Crystal	Space group	System	Functional	Remark	Magnetic moment per atom [μ_B/atom]	observed
tetragonal TaCo2In	P4/mmm	-	HSE06	-	0.6	-
monoclinic OsS2Br12	C2/m	1 GPa	rVV10	-	0.1	-
Heusler NbCo2Al	Fm-3m	at 2 GPa	GAM	-	0.5	NbCo2Al (Fm-3m) at ambient pressure: saturation moment per atom = 0.3375 μB
tetragonal LaPdMnGe2	I-4m2	spin-parallel state	r2SCAN	-	0.8	-
monoclinic Rh3MnAs4	Pm	-	r2SCAN+SOC	-	0.4	-
monoclinic Fe2Co2Al7	C2/m	-	LDA+SOC	-	0.2	-
triclinic C6H16CoN10O8	P-1	-	r2SCAN0	-	0.1	-
cubic Fe7Al	Fm-3m	-	PBEsol	-	1.8	-
cubic CrNi	Pm-3m	-	HSE06	-	0.0	-
orthorhombic Fe2Ir5Si	Pbam	-	HSE06	not the ground state	1.2	-
LaVO3	Imma	-	PBEsol	-	0.4	-
FeCu2Au	R-3m	on the lattice of FePd2Au	PBEsol	-	0.7	-
rhombohedral CrSnS2	R-3m	120-degree spiral spin configuration	HSE06	-	0.0	-
tetragonal Fe2CoNi9	P4/mmm	-	LDA	-	1.0	-
rhombohedral ScTi2NiO6	R3	-	PBEsol	-	0.1	-
orthorhombic Ti3VRu2Si4	Amm2	+1.5% [010] uniaxial strain	PBEsol	-	0.0	-
tetragonal Bi2FeScO6	P4/mmm	-	AM05	-	0.2	-
cubic NdVO3	Pm-3m	-	r2SCAN	doubtful	1.0	-
Sc4RhCo2Hg	R-3m	+2.4% biaxial strain in the (0001) plane, other dimensions held	r2SCAN	-	0.3	-
orthorhombic Cr3Au5	Cmmm	-	r2SCAN	not the ground state	1.6	-
tetragonal ZrVF6	I4/mmm	-	r2SCANh	-	0.0	-
hexagonal TiFeSi	P6_3/mmc	constrained to the TiFeGe lattice	SCAN+rVV10	doubtful	0.2	-
triclinic Co6PdPt3Ni4	P1	-	HSE06	-	1.2	-
CeVO4	C2/c	on the lattice of CeNbO4	SOGGA	-	0.2	-
rhombohedral GdOH	R-3m	-	RS-DDH	-	2.3	-
cubic K2OsBr6	Fm-3m	+2% [111] uniaxial strain	SCAN	-	0.2	-
tetragonal Gd2CrO6	I-42m	-	PBEsol	-	1.6	-
MnCo6	C2/m	-	PBEsol	doubtful	0.9	-
tetragonal URuGa5	P4/mmm	-	optB86b-vdW	not the ground state	0.2	-
trigonal MoSn3Te8	P3m1	-	HSE12	doubtful	0.2	-
tetragonal Fe2AgSe2	I4/mmm	-	revTPSS	-	0.9	-
cubic K2NaUF6	Fm-3m	-	SOGGA	-	0.3	-